Computed values

HSE06+D3 predicts that AgZnInTe3 in Cm has a computed Eg^dir of 1.14 eV, a computed Eg^SOC of 0.98 eV, a density of 6.06 g/cc and an energy above the lowest-energy combination of other phases of 14 meV per atom.

HSE predicts that Bi2(SO4)3 in C2/c has a computed Eg^dir of 6.05 eV and a computed Eg^SOC of 4.87 eV.

HSEsol predicts that Nb1 O5 W1 in P-1, no. 2 has a computed Eg^dir of 1.27 eV and a density of 7.27 g/cc.

HSE gives Al1 Ga1 Mg1 O4 in P4122, no. 91 a computed Eg^dir of 5.60 eV.

HSE predicts that C6 N4 in P21/c, no. 14 has a computed Eg^dir of 3.05 eV.

HSE predicts that K2Ag2GeSe4 in Fddd has a computed Eg^dir of 2.10 eV.

r2SCAN+U+rVV10 predicts that trirutile Al2TeO6 has a computed Eg^dir of 3.09 eV and a computed Eg^SOC of 3.10 eV.

Measurements on CoAsS (Pca21) find a band gap of 0.6 eV (cobaltite, 298 K). HSE gives CoAsS in Pca21 a computed Eg^dir of 2.12 eV and a computed Eg^SOC of 1.74 eV.

HSE gives H2 Mg2 O3 in P-3m1, no. 164 a computed Eg^dir of 5.82 eV.

As measured, CuGaTe2 (I-42d) has a band gap of 1.23 eV (chalcopyrite), a band gap of 1.24 eV (chalcopyrite) and a density of 5.99 g/cm³ (chalcopyrite). r2SCANh predicts that chalcopyrite CuGaTe2 in I-42d, no. 122 has a computed Eg^dir of 1.34 eV, a computed Eg^SOC of 1.13 eV, a density of 5.92 g/cc and an energy above the lowest-energy combination of other phases of -60 meV per atom.

HSE gives double perovskite Ca2InOsO6 a computed Eg^dir of 2.42 eV.

HSE06+D3 predicts that Cl4 F2 Sn1 Tl2 in I4/mmm, no. 139 has a computed Eg^dir of 4.86 eV, a computed Eg^SOC of 4.65 eV, a density of 4.86 g/cc and an energy above the lowest-energy combination of other phases of 31 meV per atom.

As measured, InN (P63mc) has a band gap of 0.7 eV (photoluminescence). r²SCAN gives wurtzite InN in P63mc a computed Eg^dir of 0.07 eV and a computed Eg^SOC of 0.07 eV.

HSE gives La1 O6 Sb1 Zr1 in P312, no. 149 a computed Eg^dir of 5.10 eV.

When Ba1 Cu1 F1 Te1 (P4/nmm) is measured, the band gap is 2.3 eV. r2SCAN+rVV10 predicts that Ba1 Cu1 F1 Te1 in P21/m, no. 11 (no spin) has a computed Eg^dir of 1.32 eV.

HSE gives Hf2 N4 Th1 in Pnma, no. 62 a computed Eg^dir of 1.07 eV and a computed Eg^SOC of 1.06 eV.

HSE predicts that La2 O7 Pb2 in Fd-3m, no. 227 has a computed Eg^dir of 2.14 eV and a computed Eg^SOC of 2.10 eV.

HSE predicts that Mg3 Te4 Zn1 in I-42m, no. 121 has a computed Eg^dir of 2.98 eV.

HSE gives Mg6 O8 Si1 in Fm-3m, no. 225 a computed Eg^dir of 6.87 eV, a density of 3.50 g/cc and an energy above the lowest-energy combination of other phases of 39 meV per atom.

In the lab, In3GaAs4 (alloy, F-43m) shows a band gap of 0.57 eV (13 K, photoluminescence). HSE predicts that luzonite-type In3GaAs4 in P-43m, no. 215 has a computed Eg^dir of 0.50 eV and a computed Eg^SOC of 0.38 eV.

r²SCAN predicts that Lu2 O5 Ti1 in Cmcm, no. 63 has a computed Eg^dir of 3.42 eV.

HSE gives SrCr2O7 in P42/nmc a computed Eg^dir of 3.95 eV.

r2SCAN+rVV10 predicts that Ac1 Se3 Si1 in P21/c, no. 14 has a computed Eg^dir of 2.94 eV.

HSE predicts that Ag2 Cd1 S2 Se2 Si1 in Pc, no. 7 has a computed Eg^dir of 2.27 eV and a computed Eg^SOC of 2.11 eV.

HSE gives Ca2NiPtP2 in Pmc21 a computed Eg^dir of 0.48 eV.

HSE predicts that LiSrBS3 in Pnma has a computed Eg^dir of 3.44 eV.

r²SCAN gives Ga4 O9 Sr3 in P-1, no. 2 a computed Eg^dir of 3.61 eV.

As measured, Tl2GeSe3 (P-1) has a band gap of 1.7 eV (triclinic). HSE gives Tl2GeSe3 in P-1 a computed Eg^dir of 1.78 eV and a computed Eg^SOC of 1.54 eV.

HSE predicts that Ge1 Mg2 N4 Sn1 in Pmn21, no. 31 has a computed Eg^dir of 2.78 eV, a computed Eg^SOC of 2.78 eV, a density of 4.85 g/cc and an energy above the lowest-energy combination of other phases of 19 meV per atom.

HSE predicts that CdGeO3 ilmenite in R-3, no. 148 has a computed Eg^dir of 3.52 eV and a computed Eg^SOC of 3.36 eV.

HSE gives K2Ca2Si2O7 in P-31m a computed Eg^dir of 6.81 eV.

HSE predicts that B6 Ga1 O18 Sc1 Sr6 in R-3, no. 148 has a computed Eg^dir of 6.83 eV.